Simulation summary

- Pb2ScNbO6 in #123: HSEsol computed minimum vertical band gap 2.399 eV; vs expt.: Pb2ScNbO6 (alloy, Pm-3m): band gap = 3.2 eV (optical absorption edge)
- WMoO6 in #99: WC (remark: doubtful: the gap is so narrow that the bands may be crossed or inverted) computed minimum vertical band gap 0.045 eV
- Ga3AlSb4 in #8: HSE06@PBE computed minimum vertical band gap 0.859 eV
- YNbO4 in #4, -2.4% biaxial strain in the (100) plane, other dimensions held: PBE computed minimum vertical band gap 2.633 eV; vs expt.: unstrained YNbO4 (C2/c): band gap = 4.1 eV (powder, absorption edge and luminescence excitation)
- Pb3Ti2SnO9 in #8, +4.5% shear strain between [001] and [010]: HSE06 computed minimum vertical band gap 3.765 eV
- La2AlTaO7 in #65: HSE06 computed minimum vertical band gap 1.991 eV
- ZnO in F-43m: SCAN computed minimum vertical band gap 1.056 eV; vs expt.: band gap = 3.27 eV (zinc blende)
- In2Se3, atomically thin sheet: PBEsol computed minimum vertical band gap 0.642 eV